Calculated properties

Cu₂SrSiTe₄ (space group No. 23) by optB88-vdW (remark: doubtful: it includes the strain energy of another functional's geometry) → E_form -0.38 eV/atom
Pt₉Pd₃Sc₂Mg₂ (space group No. 42) by optB88-vdW (remark: doubtful: it includes the strain energy of another functional's geometry) → E_form -0.83 eV/atom
Fe2P-type Pd₂Ge by DFT-PBEsol → E_form -0.58 eV/atom
Pd10Au2In3Bi (space group Pmmm) by MACE-MPA-0 (machine-learned potential) → E_form -0.39 eV/atom
SnAgAu₂ (space group No. 123) by DFT-PBEsol → E_form -0.10 eV/atom
Ni₂ZrSb₂ (space group No. 139) by DFT-r2SCAN → E_form -0.24 eV/atom
Bi₂Sn₂InTl (space group No. 1) by PET-OMat-S (machine-learned potential) → E_form 0.05 eV/atom
Si₇Ge₅ (space group No. 8) by DFT-PBEsol → E_form 0.20 eV/atom
ScP (space group No. 187) by SOGGA → E_form -1.19 eV/atom; vs experiment: ScP (Fm-3m): formation enthalpy = -343 kJ/mol (298 K, Knudsen effusion at 1767-2209 K)
RbRhSe2 (space group R-3m) by PET-OMat-S (machine-learned potential) → E_form -0.68 eV/atom
Sc4NiIn3 (space group P4/mmm), spins ferromagnetic by DFT-r2SCAN → E_form -0.55 eV/atom
H₆FeO₃F₃ (space group No. 160) by DFT-PBEsol (remark: not the ground state) → E_form -1.46 eV/atom
CaSnBi2O8 (space group Imm2) by DFT-PBEsol → E_form -1.45 eV/atom
Ta₄Sn₄TeSe₃ (space group No. 107) by HSE06+D3(BJ) → E_form -0.09 eV/atom
W₂ZrTiC₄ (space group No. 10) by DFT-r2SCAN → E_form -0.52 eV/atom
CdSn₂PbS₄ (space group No. 10) by DFT-HSE06 (remark: doubtful: it includes the strain energy of another functional's geometry) → E_form -0.42 eV/atom